Simulation summary

ordered Mg₀.₅Cd₀.₅S₀.₅Se₀.₅ (space group Pm, no. 6) | SevenNet-l3i5 (machine-learned potential) | bulk modulus B_0 47 GPa
IrBaO₅ (space group P-1, no. 2) | MACE-MPA-0 (machine-learned potential) | bulk modulus B_0 37 GPa
Ca2BiSbO6 (space group R-3) | r2SCAN meta-GGA | bulk modulus B_0 131 GPa
MgYLuNi9 (space group R3m) | DFT (PBEsol) | bulk modulus B_0 157 GPa
GaNi₂Si (space group P4/mmm, no. 123) | MACE-MPA-0 (machine-learned potential) | bulk modulus B_0 152 GPa
Ti6C3S2 (space group C2/m) | MACE-MPA-0 (machine-learned potential) | bulk modulus B_0 142 GPa
InHg₂AgS₄ (space group I-42m, no. 121) | PET-MAD-S 1.6 (machine-learned potential) | bulk modulus B_0 54 GPa
Gd3Ag3SiGe2 (space group P-6) | r2SCAN meta-GGA | bulk modulus B_0 88 GPa
SnCdBeSiP₄ (space group I-4, no. 82) | r2SCAN meta-GGA | bulk modulus B_0 80 GPa
Ni₂PdPt₂Fe₅ (space group Pmmm, no. 47) | PET-OMat-S (machine-learned potential) | bulk modulus B_0 156 GPa
Mg2CdO3 (space group P2/m) | SevenNet-l3i5+D3(BJ) (machine-learned potential) | bulk modulus B_0 155 GPa
ZnAu₂GeS₄ (space group Pmn2₁, no. 31) | PET-OMAD-S (machine-learned potential) | bulk modulus B_0 40 GPa
NiPd₆Cr₂ (space group Fmmm, no. 69) | DFT (PBEsol) (remark: not the ground state) | bulk modulus B_0 193 GPa
Al₂Zn₃Mg₂ (space group C2/m, no. 12) | DFT (PBEsol) | bulk modulus B_0 66 GPa
AgPdSr (space group Imma, no. 74) | r2SCAN meta-GGA | bulk modulus B_0 70 GPa
Y₃La₃PSb₅ (space group P1, no. 1) | PET-OMat-S (machine-learned potential) | bulk modulus B_0 56 GPa
MgCa₂PAs (space group Cmc2₁, no. 36) | r2SCAN meta-GGA | bulk modulus B_0 51 GPa
In8AlGaP4Sb6 (space group C2) | MACE-MPA-0 (machine-learned potential) | bulk modulus B_0 51 GPa
InCs₂Br₅ (space group P4/mmm, no. 123) | PET-MAD-S 1.6 (machine-learned potential) | bulk modulus B_0 12 GPa
Au₈Pt (space group I4/mmm, no. 139) | DFT (PBEsol) | bulk modulus B_0 186 GPa
SrCa2Ga2 (space group I4/mmm) | DFT (PBEsol) | bulk modulus B_0 31 GPa
ordered Cs₀.₅Rb₀.₅VN₂ (space group F-43m, no. 216) | DFT (PBEsol) | bulk modulus B_0 112 GPa
NiCoFe (space group P4/mmm, no. 123) | MACE-MPA-0 (machine-learned potential) | bulk modulus B_0 178 GPa; vs expt.: NiCoFe (alloy, Fm-3m): bulk modulus = 177 GPa (from single-crystal sound velocities)
H2MgHgO2F2 (space group Pm) | SevenNet-0+D3(BJ) (machine-learned potential) | bulk modulus B_0 78 GPa
Cs2VCl4Br2 (space group I4/mmm) | MACE-MPA-0 (machine-learned potential) | bulk modulus B_0 7 GPa
PtCuAl (space group F-43m) | EAM (force field) | bulk modulus B_0 138 GPa
Ag₃Rb₂CsSb₂ (space group R-3m, no. 166) | PET-MAD-S 1.6 (machine-learned potential) | bulk modulus B_0 18 GPa
CoAuS₂ (space group R-3m, no. 166) | SevenNet-0 (machine-learned potential) | bulk modulus B_0 102 GPa
AlRu₃Ta₂ (space group P4/mmm, no. 123) | MACE-MPA-0 (machine-learned potential) | bulk modulus B_0 259 GPa
Pd₃Ag₅ (space group C2/m, no. 12) | EAM (force field) | bulk modulus B_0 123 GPa